First-principles data

zinc-blende GaAs (F-43m), (110) surface, 8.0 Å film / GGA-PBE / E<sub>vac</sub> − E<sub>VBM</sub> 4.94 eV; vs observed: ionisation energy 5.4 eV (single crystal, (110) face, cleaved surface, photoelectric yield spectra)
MgO (Fm-3m), (001) surface, 4.2 Å film / GGA-PBE / γ<sub>surf</sub> 0.88 J/m2; vs observed: surface energy 1.2 J/m² (rock-salt, (001) face)
Na3AsSe4 (P-421c) / GGA-PBEsol / cell length a 7.283 Å / c 7.305 Å / ρ 3.941 g/cm^3 / average nearest-neighbor distance 2.583 Å / mean As–neighbor distance (4 nearest neighbors) 2.347 Å
GaN / Stillinger-Weber (force field) / V/N 11.5 Å³ per atom; vs observed: volume 11.52 Å³/atom (diffraction)
ScIn2AlO6 (R3), Sn substituting for Sc, 1 in 4 / LDA (remark: doubtful: it includes the strain energy of another functional's geometry) / energy of substitution 6.46 eV
In<sub>5</sub>AlAsNSb<sub>4</sub> (Pm) / PBE+D3 / alloy formation enthalpy from the Pm parent compounds In<sub>5</sub>AlAs<sub>2</sub>Sb<sub>4</sub> and In<sub>5</sub>AlN<sub>2</sub>Sb<sub>4</sub> 17.34 meV atom⁻¹
GaAlN<sub>2</sub> (P3m1), neutral point defect V<sub>Ga</sub> (site 1 of 2), 32-atom supercell / HSE / theoretical highest occupied to lowest unoccupied eigenvalue gap 1.111 eV / net spin magnetisation per cell 3 Bohr magnetons / maximum site-projected spin moment 0.552 Bohr magnetons
Cd4HgTe5 (I-4), (100) surface, 15.4 Å film / PBE0@PBE / theoretical minimum direct band gap 2.100 eV; vs observed: bulk Cd4HgTe5 (alloy, F-43m): band gap 1.05 eV (300 K, optical transmission)
HfZrTiSe6 (P3m1) / rev-vdW-DF2 / DOS near E<sub>F</sub> (about ±0.4 eV) 0.205 states/eV per atom
Cd4SSeTe2 (Pm, no. 6), neutral antisite Te on the S sublattice, 32-atom supercell / WC / theoretical widest band gap in the vicinity of the Fermi level 0.327 eV / theoretical highest occupied to lowest unoccupied eigenvalue gap 0.327 eV
BiSbV<sub>2</sub>O<sub>8</sub> (P422) / PET-OMAD-S (machine-learned potential) / V/N 12.1 Å³ per atom
Ag<sub>2</sub>Cd (001) surface (Immm), 4.5 Å thick / GGA-PBEsol (remark: doubtful: it includes the strain energy of another functional's geometry) / γ<sub>surf</sub> 1.12 J/m2
Hf<sub>3</sub>Si<sub>2</sub> (P4/mbm) / optB88-vdW / DOS near E<sub>F</sub> (about ±0.4 eV) 0.674 states/eV per atom
Li<sub>4</sub>Au<sub>2</sub>GaP (Cm) / GGA-PBEsol / cell length a 7.396 Å / b-axis length 4.283 Å / c 7.534 Å / ρ 7.693 g/cm^3 / average nearest-neighbor distance 2.581 Å / mean P–neighbor distance (14 nearest neighbors) 2.801 Å
Ca<sub>2</sub>Pb<sub>3</sub>Sn<sub>3</sub> (P-4m2) / GGA-PBEsol (remark: doubtful) / DOS near E<sub>F</sub> (about ±0.4 eV) 0.474 states/eV per atom
Hf<sub>3</sub>TiO<sub>8</sub> (I-42m), neutral point defect H<sub>i</sub>, 24-atom supercell / HSE / theoretical widest band gap in the vicinity of the Fermi level 3.614 eV / theoretical highest occupied to lowest unoccupied eigenvalue gap 0.909 eV / net spin magnetisation per cell 1 Bohr magnetons / maximum site-projected spin moment 0.850 Bohr magnetons
ScTaO<sub>4</sub> (100) surface (Cmmm), 13.3 Å thick / GGA-PBE (remark: doubtful: it includes the strain energy of another functional's geometry) / γ<sub>surf</sub> 1.62 J/m2
PtPdGeSi (100) surface (Pmn2<sub>1</sub>), 7.2 Å thick / GGA-PBEsol (remark: doubtful: it includes the strain energy of another functional's geometry) / γ<sub>surf</sub> 1.53 J/m2
CdHgTe<sub>2</sub> (11-20) surface (R3m), 6.9 Å thick / CHGNet 0.3.0 (machine-learned potential) / γ<sub>surf</sub> 0.05 J/m2
Hf<sub>2</sub>Au (001) surface (I4/mmm), 5.8 Å thick / PW91 (remark: doubtful: it includes the strain energy of another functional's geometry) / γ<sub>surf</sub> 2.67 J/m2
TaSiC<sub>2</sub> (11-20) surface (P3m1), 8.0 Å thick / GGA-PBE / workfunction 4.08 eV
Na<sub>2</sub>BrF (P4/mmm), point defect S<sub>Br</sub>, on 1 of 8 sublattice sites / GGA-PBE / net spin magnetisation per cell 1 Bohr magnetons / maximum site-projected spin moment 0.395 Bohr magnetons
6R-PbI<sub>2</sub> (R-3m) / PBE+D3(BJ) / V/N 42.2 Å³ per atom; vs observed: volume 41.84 Å³/atom (diffraction)
Ta3Nb3C2N4 (Cm), neutral C vacancy (next to 2 Nb and 4 Ta), 36-atom cell, from the pure elements / GGA-PBEsol / defect formation energy 1.38 eV